Q: What does r2SCAN give for monoclinic Pb2P2S6 in P2_1/c, monoclinic?
A: The density ρ is 4.65 g/cm³, the energy relative to the most stable decomposition products is -50 meV atom⁻¹ and the E_coh per atom is 3.56 eV/atom.
In experiments on Pb2P2S6 (P21/c), the density is 4.8 g/cm³ (monoclinic, single crystal, X-ray).

Task: estimate the PBE result for orthorhombic Gd2LiRbO4 in Cmcm, orthorhombic.
Answer: mean atomic volume 15.5 Å^3/atom

Task: estimate the PBE result for orthorhombic BaK in Cmcm, orthorhombic.
Answer: density ρ 2.12 g/cm³, E_coh per atom 1.28 eV/atom and DOS at the Fermi level 1.07 per eV per atom

Task: estimate the r²SCAN+rVV10 result for Mn2OsO3(OH)3 in P63cm (remark: the magnetic order is undecided).
Answer: largest atomic magnetic moment 3.98 μ_B, magnetization 0.69 T, magnitude of the spin polarization at the Fermi level 100 % and E(lowest non-FM order) − E(FM) 0.0 meV per magnetic atom

Q: What does r²SCAN+U fit to orders give for orthorhombic MoFeO4 in Cmmm, orthorhombic (transition: Néel)?
A: The T_N^MF (total-energy mapping) is 347 K and the spin-wave velocity vsw from exchange constants fitted to different magnetic orders is 12.9 km/s.

Task: estimate the r²SCAN+rVV10 result for rhombohedral Al2CaAs2 in R-3m, rhombohedral.
Answer: net magnetization 0.00 μB/atom

Q: What does r2SCAN give for cubic Pd3Ni in Pm-3m, cubic?
A: The density ρ is 11.20 g/cm³, the E_coh per atom is 4.21 eV/atom and the DOS at the Fermi level is 1.29 per eV per atom.

Task: estimate the r2SCAN result for hexagonal Ga3Sc5 in P6_3/mcm, hexagonal.
Answer: formation energy per atom -0.59 eV/atom
Measurements on it find a formation enthalpy of -475.2 kJ/mol (powder, 298 K, direct synthesis calorimetry).

Task: estimate the DD-r²SCANH with spin-orbit coupling result for SrH2 in Fm-3m.
Answer: difference between the lowest direct and fundamental band gaps (E_dir − Eg) in DD-r2SCANH 2.36 eV

Task: estimate the r2SCAN result for trigonal Zr4Cr3S8 in P-3m1, trigonal.
Answer: largest atomic magnetic moment 3.42 μ_B, magnetization 0.50 T, magnitude of the spin polarization at the Fermi level 2 % and E(lowest non-FM order) − E(FM) 36 meV per magnetic atom

Q: What does PBE give for CsZn2F5 in Cc (no spin)?
A: The density ρ is 3.98 g/cm³ and the E_coh per atom is 3.50 eV/atom.

Task: estimate the r2SCAN result for hexagonal LiKS in P6_3/mmc, hexagonal.
Answer: density ρ 1.90 g/cm³, energy relative to the most stable decomposition products 51 meV atom⁻¹ and E_coh per atom 3.17 eV/atom

Task: estimate the r²SCAN+rVV10 result for monoclinic SnB2H8 in C2, monoclinic.
Answer: computed direct gap Eg^dir 3.04 eV

Q: What does r2SCAN give for cubic CoThNaH6 in F-43m, cubic?
A: The formation energy per atom is -0.42 eV/atom.

Q: What does RPBE give for KNbF6 in P-31c (compare: structure)?
A: The V0 (RPBE) is 25.93 Å^3/atom and the ΔEf (RPBE) is -3.133 eV/atom.
In experiments on KNbF6 (P-4c2), the volume is 16.85 Å³/atom (diffraction).

Task: estimate the r2SCAN result for orthorhombic Ga2Sr3P4 in Pnnm, orthorhombic.
Answer: formation energy per atom -1.03 eV/atom

Task: estimate the r2SCAN result for hexagonal RhZr6Sb2 in P-62m, hexagonal.
Answer: density ρ 7.57 g/cm³, energy relative to the most stable decomposition products -38 meV atom⁻¹, E_coh per atom 5.70 eV/atom and DOS at the Fermi level 0.62 per eV per atom

Task: estimate the PBE result for monoclinic CaIBr in P2_1/m, monoclinic.
Answer: formation energy per atom -1.86 eV/atom

Q: What does r2SCAN give for trigonal Co2Li3H9 in P-3m1, trigonal?
A: The computed direct gap Eg^dir is 1.62 eV.

Task: estimate the r²SCAN+rVV10 result for trigonal Tl2SiCl6 in P-3m1, trigonal.
Answer: computed direct gap Eg^dir 3.28 eV

Q: What does HSE06+D3 give for orthorhombic TiZnBi2O6 in Amm2, orthorhombic?
A: The computed band gap Eg is 2.64 eV.

Q: What does r²SCAN+rVV10 give for As in P3m1?
A: The net magnetization is 0.00 μB/atom.

Task: estimate the r2SCAN result for MnPd2Zn in I4/mmm.
Answer: density ρ 9.61 g/cm³, energy relative to the most stable decomposition products 3 meV atom⁻¹, E_coh per atom 3.78 eV/atom and DOS at the Fermi level 0.15 per eV per atom

Q: What does r2SCAN give for trigonal Al2Fe2Ba2H13 in P312, trigonal?
A: The mean atomic volume is 10.0 Å^3/atom.

Task: estimate the r2SCAN result for triclinic Au3Li2Na3O4 in P1, triclinic.
Answer: formation energy per atom -1.14 eV/atom

Q: What does r2SCAN give for orthorhombic CaO2 in Pnma, orthorhombic?
A: The formation energy per atom is -2.07 eV/atom.
Experimentally, CaO2 (I4/mmm) has a formation enthalpy of -157.5 kcal/mol.

Task: estimate the r²SCAN0 result for fluorite-type SrF2.
Answer: net magnetization 0.00 μB/atom

Q: What does r²SCAN+U give for cubic VRbCl3 in Pm-3m, cubic?
A: The largest atomic magnetic moment is 2.52 μ_B, the magnetization is 0.00 T and the E(lowest non-FM order) − E(FM) is -44 meV per magnetic atom.
In experiments on VRbCl3 (P63/mmc), the ordered moment is 2.3 μB (for V, extrapolated to 0 K).

Q: What does r2SCAN give for hexagonal Hg2Na in P6/mmm, hexagonal?
A: The shear modulus is 12 GPa and the Young's modulus E is 31 GPa.

Q: What does PBE give for cubic Sn5Ag4Mg3 in P-43m, cubic?
A: The B0 is 55 GPa.

Task: estimate the r²SCAN+rVV10 result for tetragonal Ru4FeHfGe2 in I4_1/amd, tetragonal.
Answer: net magnetization 0.51 μB/atom

Task: estimate the PBEsol result for tetragonal WBaO4 in P4/nbm, tetragonal.
Answer: density ρ 6.50 g/cm³
When WBaO4 (tetragonal, I41/a) is measured, the density is 6.4 g/cm³.